Computed values

CrB2 (R-3m) | r²SCAN | shear modulus G 251 GPa | E 582 GPa [lab value: CrB2 (P6/mmm): shear modulus 175 GPa (single crystal, 300 K, rectangular parallelepiped resonance), Young's modulus 540 GPa]
γ-Zn11Ni2 | PBEsol | shear modulus G 53 GPa | E 139 GPa
ZnBaOSe (P63mc, No. 186) | r²SCAN | shear modulus G 25 GPa | E 66 GPa
cadmium pyroantimonate (Fd-3m, No. 227) | r²SCAN | shear modulus G 94 GPa | E 240 GPa
SnGa4Sb2Se (I-4, No. 82) | r2SCAN+rVV10 | shear modulus G 31 GPa | E 78 GPa
AlZr2 (I4/mcm, No. 140) | r²SCAN | shear modulus G 47 GPa | E 124 GPa
RhMgSb (F-43m, No. 216) | r²SCAN | shear modulus G 38 GPa | E 101 GPa
SnCdSbAs (Cc, No. 9) | r2SCAN+rVV10 | shear modulus G 22 GPa | E 59 GPa
SnSiO3 (R-3, No. 148) | r2SCAN+rVV10 | shear modulus G 45 GPa | E 106 GPa
LiRh4Al3 (I4/mmm) | r²SCAN | shear modulus G 109 GPa | E 274 GPa
La2Pb2O7 (Fd-3m, No. 227) | r²SCAN | shear modulus G 68 GPa | E 176 GPa
Rh5Y (P6/mmm, No. 191) | r²SCAN | shear modulus G 81 GPa | E 214 GPa
In2Ti2O7 (Fd-3m) | r²SCAN | shear modulus G 66 GPa | E 180 GPa
GaNiY (Pnma, No. 62) | r2SCAN+rVV10 | shear modulus G 32 GPa | E 86 GPa
Ag2InGaS4 (I-4) | r2SCAN+rVV10 | shear modulus G 16 GPa | E 43 GPa
CdMgLi2P2 (P-4m2, No. 115) | r2SCAN+rVV10 | shear modulus G 43 GPa | E 105 GPa
Mn3PdO8 (R-3m) | r2SCAN+U+rVV10 | shear modulus G 51 GPa | E 126 GPa
Pd3Se8 (R-3, No. 148) | r²SCAN | shear modulus G 13 GPa | E 36 GPa
SmPdSn (Pnma) | r²SCAN | shear modulus G 40 GPa | E 104 GPa
YLi5S4 (P2/m, No. 10) | r²SCAN | shear modulus G 32 GPa | E 79 GPa
Pt6ZrMg (P4/mmm, No. 123) | r²SCAN | shear modulus G 95 GPa | E 248 GPa
Gd2CaO4 (Pnma, No. 62) | r²SCAN | shear modulus G 56 GPa | E 141 GPa
BiInPt2 (P-6m2, No. 187) | r²SCAN | shear modulus G 40 GPa | E 108 GPa
TiNaRbO3 (C2/c, No. 15) | r²SCAN | shear modulus G 22 GPa | E 59 GPa